First-principles data

| formula | space group | expt. | method | result |
|---|---|---|---|---|
| SiP | I4mm | SiP (Cmc21): band gap 1.71 eV | HSE06 | calculated Eg 0.00 eV |
| Mg2HgZnSe4 | P-4m2 | - | PET-MAD-S 1.6 (machine-learned potential) | average volume per atom 26.2 A^3/atom |